La<sub>2</sub>Pd<sub>2</sub>Pb (space group P4/mbm) by DFT-PBE (remark: doubtful: it includes the strain energy of another functional's geometry) => energy of formation -0.81 eV per atom
ScB2N3 (space group Amm2) by rev-vdW-DF2 => mean electron mass 0.97 electron masses
AgCo<sub>2</sub>Al<sub>6</sub> (space group P4/mmm), at 4 GPa by DFT-PBE => density of states within about 0.2 eV of the Fermi level 0.608 states/eV per atom
MnGeO<sub>3</sub> ilmenite, +2.4% biaxial strain in the (0001) plane by DFT-PBE => largest spin moment on one atom 4.778 μB [experiment: MnGeO3 (R-3): ordered moment 4.6 μB (for Mn, at 4.2 K, by neutron diffraction, on a powder)]
PbZnSSe (space group P4/mmm), at 4 GPa by DFT-PBEsol => density of states within about 0.2 eV of the Fermi level 0.211 states/eV per atom, mean Fermi velocity 7.673 10⁵ m/s
AgTa<sub>2</sub>Sb<sub>3</sub> (space group P-4m2) by PET-OMat-S (machine-learned potential) (remark: without LO-TO splitting) => top optical phonon 197 cm⁻¹
Mn<sub>2</sub>HgTe<sub>3</sub> (space group I-4m2), spins ferromagnetic by HSEsol => net moment 1.67 μB per atom
Y3GaAlN5 (space group Cm) by DFT-PBEsol => hole mass (harmonic mean over directions) 0.501 m_e
WVGe<sub>2</sub>Si<sub>2</sub> (space group P4mm) by MACE-MPA-0 (machine-learned potential) => energy of formation -0.20 eV per atom
wurtzite ZnS (space group P63mc), started as wurtzite by MACE-MPA-0 (machine-learned potential) => volume 20.3 Å³ per atom [experiment: volume 19.81 Å³/atom (diffraction)]
AlB2-type CrB2 (space group P6/mmm) by DFT-PBE => volume 7.7 Å³ per atom [experiment: volume 7.82 Å³/atom (diffraction)]
LiAuTaCl6 (space group R3), -1% uniaxial strain along [1-100] by rev-vdW-DF2 => volume 23.0 Å³ per atom
rutile GeO<sub>2</sub>, -1% biaxial strain in the (001) plane by DFT-PBE => mean electron mass 0.21 electron masses
RhCo<sub>4</sub>Ni<sub>2</sub> (space group R3m), +3% biaxial strain in the (0001) plane by DFT-PBE => volume 12.0 Å³ per atom
elpasolite Na<sub>2</sub>LiAlH<sub>6</sub> by DFT-PBEsol => static permittivity 11.7
RbZn<sub>2</sub>BO<sub>3</sub>H<sub>2</sub> (space group R32) by SevenNet-0 (machine-learned potential) (remark: doubtful: it relaxed to a cell whose proportions differ from the given one's by over 8%) => shear modulus (Hill average) 16.40 GPa, Young's modulus (Hill average) 40.10 GPa, elastic constant C11 92.42 GPa, elastic constant C12 33.32 GPa, elastic constant C13 1.78 GPa, elastic constant C33 22.05 GPa